compound, space group, system, functional, remark, calculated band gap [eV], experiment
YTaN2O, #26, -, DFT-HSE06, -, 3.64, "YTaN2O (alloy, Pnma): band gap 2.1 eV (diffuse reflectance)"
TaSn4S5Se5, #8, -, HSE06+D3(BJ), -, 0.00, -
KSrBi, #194, "(10-10) facet, thickness t = 5.1 Å", DFT-HSE06, -, 0.00, -
B3N2As, #119, "(100) facet, thickness t = 8.5 Å", DFT-HSE06, "doubtful: the run may have ended in a false, metastable or unconverged electronic or spin state", 0.00, -
TiAlCoCu2, Cmcm, -, DFT-r2SCAN, -, 0.00, -
Al5P4Sb, I-4, "(100) surface, 17.7 Å film", r²SCAN+rVV10, -, 0.87, -
Mg2PtSn, #194, "(0001) facet, thickness t = 4.2 Å", DFT (LDA), -, 0.00, -
Ti3RuZn2, #123, "(101) facet, thickness t = 8.8 Å", DFT-HSE06, -, 0.00, -
ordered Ge0.25Si0.75, #122, "(110) facet, 11.6 Å layer with hydrogen surface passivation", HSEsol+SOC, -, 1.51, -
ordered Mo3Sb0.5As0.5, #200, -, SG4, -, 0.00, -
Cu2ZnHfS4, P-42m, -, LDA (VWN), -, 0.95, -
BaSrCu6O8, #71, -, r²SCAN+D4, -, 0.47, -